Calculated properties

Si (Ia-3) (+1% biaxial strain in the (111) plane, other dimensions held) was studied in modified Tersoff (force field), where its strain energy per atom equals 2.321 meV/atom and its mean in-plane stress σ∥ (positive = tensile) equals 2.018 GPa.
Ti6O (P-31m) was studied in r2SCAN, where its unit-cell parameter a equals 5.103 Å, its c lattice constant equals 4.726 Å, its volumetric mass density equals 4.723 g/cm³, its mean nearest-neighbour distance equals 2.088 Å, its shortest Ti–neighbor distance in the first coordination shell equals 2.088 Å and its distance from titanium to the furthest atom in its first coordination sphere equals 2.088 Å. Experimentally, it has a = 5.13, c = 4.74 Å (diffraction).